Computed values

1. GaAl2N3 (space group I4/mmm), -0.75% biaxial strain in the (100) plane: GGA-PBE calculated smallest direct gap 3.135 eV; vs observed: GaAl2N3 (alloy, P63mc): band gap = 4.87 eV (film, optical transmittance and reflectance)
2. KF (space group Fm$\bar{3}$m, cubic): GW (G₀W₀@LDA) calculated smallest direct gap 10.21 eV; vs observed: band gap = 10.7 eV (rocksalt)
3. rock-salt BaSe (space group Fm$\bar{3}$m, cubic): B3PW91 calculated smallest direct gap 3.511 eV; vs observed: smallest direct gap = 3.66 eV (NaCl structure, 2 K, at X)
4. c-BN, at 16 GPa: HSE calculated smallest direct gap 10.74 eV; vs observed: BN (hexagonal (layered), P63/mmc): smallest direct gap = 6.42 eV (film, 300 K, photocurrent excitation spectroscopy)
5. LiNO3 (space group R-3c): PBE0@PBE calculated smallest direct gap 6.413 eV
6. zinc-blende ZnS (space group F$\bar{4}$3m, cubic), -2.4% uniaxial strain along [111]: GW (G₀W₀@PBEsol) calculated smallest direct gap 3.298 eV; vs observed: unstrained ZnS (β, F-43m): band gap = 3.6 eV (0 K)
7. zinc-blende AlP, +1% uniaxial strain along [111]: WC calculated smallest direct gap 3.011 eV; vs observed: unstrained AlP (F-43m): smallest direct gap = 3.62 eV
8. half-Heusler TiCoSb (space group F$\bar{4}$3m, cubic), +2.4% biaxial strain in the (001) plane, other dimensions held: GW (G₀W₀@PBE) calculated smallest direct gap 1.923 eV
9. NaInSe$_{2}$ (space group R$\bar{3}$m, rhombohedral), on the lattice of NaInS2: PBE0@PBE calculated smallest direct gap 2.902 eV
10. 2H-AgAlO$_{2}$: HSE03 calculated smallest direct gap 3.956 eV
11. GaAlBAs$_{3}$ (space group P3m1, trigonal): GW (G₀W₀@PBE) calculated smallest direct gap 0.874 eV
12. wurtzite ZnO (space group P6$_{3}$mc, hexagonal), +3.6% biaxial strain in the (0001) plane, other dimensions held: HSE06@PBE calculated smallest direct gap 2.412 eV; vs observed: unstrained ZnO (P63mc): band gap = 3.4 eV (0 K)
13. In$_{2}$AlN$_{3}$ (space group P$\bar{3}$m1, trigonal): GGA-PBEsol calculated smallest direct gap 1.207 eV
14. antifluorite Li$_{2}$O, at 10 GPa: GW (G₀W₀@PBE) calculated smallest direct gap 8.811 eV
15. otavite (CdCO$_{3}$), at 12 GPa: PBE0@PBE calculated smallest direct gap 6.711 eV
16. alpha-LiAlO2 (space group R-3m), +1.12% shear strain between [0001] and [1-100]: HSE06@PBE calculated smallest direct gap 8.365 eV